Formula, Symmetry, Case, Functional, Remark, Result, expt.
Sr4O3F2, C2/m, "(110)-oriented surface, 10.2 Å film", EV93, -, electron affinity (EA) 1.80 eV, -
Zn3Mo2O9, P21/m, "Cd substituting for Mo (site 2 of 2), 1 in 4", HSE06 hybrid DFT, -, calculated largest gap near EF 1.581 eV; calculated energy gap between occupied and unoccupied states 1.454 eV; net spin magnetization integrated over the cell 4 μ_B; largest atomic spin magnetic moment 0.868 μ_B, -
Sc6Sn2O, P-3m1, "(0001)-oriented surface, 20.4 Å film", DFT (PBEsol), -, density of states N(E) averaged over approximately EF ± 0.2 eV 1.248 states/eV per atom, -
BaSrPBr, R3m, -, DFT-LDA, -, CBM effective mass 0.48 m_0, -
Ga3Al2B10P15, P1, close pair, r²SCANh, doubtful: it includes the strain energy of another functional's geometry, pair interaction energy E_int (negative values indicate attraction) 0.146 eV, -
Mg3Ir2Ag, P4/mmm, "(110)-oriented surface, 6.7 Å film", HSE06 hybrid DFT, -, work function φ 4.28 eV, -
WPt2, Immm, -, r²SCAN+D3(BJ)-ATM+SOC, -, density of states N(E) averaged over approximately EF ± 0.4 eV 0.495 states/eV per atom, -
Si2CGe, C2/m, "(010)-oriented surface, 5.3 Å film", DFT (PBEsol), -, work function φ 4.60 eV, -
InAl3P3As, Cm, "(010) surface, 9.9 Å film", DFT (PBEsol), -, electron affinity (EA) 4.59 eV, -
Y6Ir3CoNi2Zn3, Imm2, -, r2SCAN meta-GGA, -, density of states N(E) averaged over approximately EF ± 0.4 eV 0.611 states/eV per atom; mixing energy relative to Y2IrCoZn and Y2IrNiZn in the Imm2 structure 0.673 meV/atom, -
Heusler ScCu2Ga, Fm-3m, "Hf_Sc, 1 in 8", HSE06 hybrid DFT, -, density of states N(E) averaged over approximately EF ± 0.4 eV 0.229 states/eV per atom, -
Na3AlF6, P21/c, "Si_Al, 1 in 4", vdW-DF, -, calculated largest gap near EF 6.856 eV; calculated energy gap between occupied and unoccupied states 0.000 eV, -
BaFeRhAs2, I-4m2, "(100)-oriented surface, 6.0 Å film", HSE12, doubtful, work function φ 3.35 eV, -
In4AlP5, I-4m2, -, DFT-LDA, -, C13 57.48 GPa; C33 102.5 GPa; C44 47.10 GPa; Poisson's ratio (Voigt–Reuss–Hill average) 0.290; HV (empirical estimate) 5.389 GPa; longitudinal wave speed cL in a polycrystal 5.220 km s⁻¹, -
Gd2Ge2O7, C2/m, -, DFT (PBEsol), -, volume 14.4 Å^3/atom, Gd2Ge2O7 (P1): volume = 13.02 Å³/atom (diffraction)
Ba2Mg3Zn, R-3m, "In_Mg, 1 in 12", MACE-MPA-0 (machine-learned potential), -, substitution energy -0.82 eV, -
ScCoCuIn, F-43m, "(110)-oriented surface, 4.4 Å film", DFT (PBEsol), -, work function φ 3.55 eV, -
GaB4P5, R3m, "neutral V_B (site 3 of 4), 40-atom cell", r²SCAN+SOC, -, density of states N(E) averaged over approximately EF ± 0.4 eV 0.145 states/eV per atom, -
Ti3MoRuCo, P4mm, "neutral V_Ti (next to 4 Co, 4 Ru and 6 Ti), 24-atom cell, from the pure elements", r2SCAN meta-GGA, -, E_form 3.38 eV, -
Sr2Sc2O5, C2/m, -, r²SCAN+rVV10, -, ΔEf -3.47 eV atom⁻¹, -
TiTaAl2, P4/mmm, -, HSE12s, -, density of states N(E) averaged over approximately EF ± 0.4 eV 0.459 states/eV per atom, -
NiB4, R-3m, "N_B (7-fold site), 1 in 52", HISS, -, density of states N(E) averaged over approximately EF ± 0.4 eV 0.091 states/eV per atom, -
BaCoSi2, -, "(100) thin film, about 10 Å thick (on the ordered crystal's own axes), with Ca for the outermost Ba", AM05, -, density of states N(E) averaged over approximately EF ± 0.2 eV 0.756 states/eV per atom, -
Sc3InN4, I4/mmm, -, LAK, doubtful: it includes the strain energy of another functional's geometry, ΔEf -1.53 eV atom⁻¹, -
In10AlGaP12, Cm, -, HSE06 hybrid DFT, -, volume 24.7 Å^3/atom, -
SrCa6Mg2, P4/mmm, -, HSE06 hybrid DFT, -, density of states N(E) averaged over approximately EF ± 0.4 eV 0.856 states/eV per atom, -
In5Al2As4Sb3, Cm, "Zn_Al (next to 3 As and 1 Sb), 1 in 6", r2SCAN meta-GGA, -, lattice parameter a 7.542 Å; b 4.355 Å; lattice parameter c 25.27 Å; average bond length at the dopant site (4 nearest neighbors) 2.620 Å; lattice volume change on a per-atom basis -0.476 %, -
BaBiS2F, P4/nmm, "(100)-oriented surface, 4.2 Å film", HISS+SOC, -, calculated direct band gap 2.467 eV, -
ZrGeO4, I41/a, "P_Ge, 1 in 10", N12, -, net spin magnetization integrated over the cell 0.995 μ_B; largest atomic spin magnetic moment 0.244 μ_B, -
Sc3PtC, Imma, "neutral V_Sc (13-fold site), 30-atom cell", HSE06 hybrid DFT, doubtful: a label or description may not fit the structure that was computed, density of states N(E) averaged over approximately EF ± 0.4 eV 0.542 states/eV per atom, -
In5N2PAs2, R3m, "(11-20)-oriented surface, 7.9 Å film", r2SCAN meta-GGA, -, ⟨dNN⟩ 2.348 Å; film thickness (nucleus to nucleus) 7.298 Å; separation of the closest pair of atoms 2.079 Å, -
SrSnF6, Fm-3m, "In_Sn, 1 in 4", r2SCAN meta-GGA, -, calculated largest gap near EF 6.591 eV; calculated energy gap between occupied and unoccupied states 0.000 eV, -